{"compound": "V5Pd", "space_group": "Cmmm", "system": "at 1.5 GPa", "method": "MACE-MPA-0 (machine-learned potential)", "volume [Å³ per atom]": 13}
{"compound": "intermetallic NaIn3", "space_group": "I4/mmm, #139", "method": "hybrid DFT (HSE06)", "energy of formation [eV per atom]": -0.1}
{"compound": "Rb2OsO2F4", "space_group": "C2/m", "method": "DFT-PBEsol", "remark": "doubtful", "mean electron mass [electron masses]": 4.21}
{"compound": "intermetallic W2CrFe", "space_group": "Fm-3m, #225", "method": "hybrid DFT (HSE06)", "lowest optical phonon at the zone centre (negative if imaginary) [cm⁻¹]": 156.8}
{"compound": "Sr2TeBrCl", "space_group": "P3m1", "method": "rVV10", "volume [Å³ per atom]": 34}
{"compound": "intermetallic MoRh3Zn2", "space_group": "P4/mmm, #123", "method": "DFT-PBEsol", "energy of formation [eV per atom]": -0.3}
{"compound": "strontium lithium hafnium selenide (Sr2Li2HfSe5)", "space_group": "C2/m, #12", "method": "DFT-PBEsol", "lowest optical phonon at the zone centre (negative if imaginary) [cm⁻¹]": 33.27}
{"compound": "CaTaNO2", "space_group": "P4mm, #99", "expt.": "CaTaNO2 (orthorhombic perovskite, Pnma): band gap 2.4 eV (powder, diffuse reflectance)", "method": "mBJ", "computed smallest direct gap [eV]": 3.502}